Calculated properties

compound	symmetry	system	method	remark	calculated VBM–CBM gap [eV]	measured
monoclinic InTe	C2/m, No. 12	(010) surface plane, d_slab = 6.7 Å	HSE06	doubtful: the step to a band edge, which was taken from another method's bands, may not hold here	0.66	bulk InTe (tetragonal TlSe-type, I4/mcm): band gap = 0.4 eV (77 K, scanning tunnelling spectroscopy)
rhombohedral ordered AlTe0.5Se0.5	R3m, No. 160	ultrathin sheet, 2-layer slab	PBE+D3(BJ)	-	1.44	-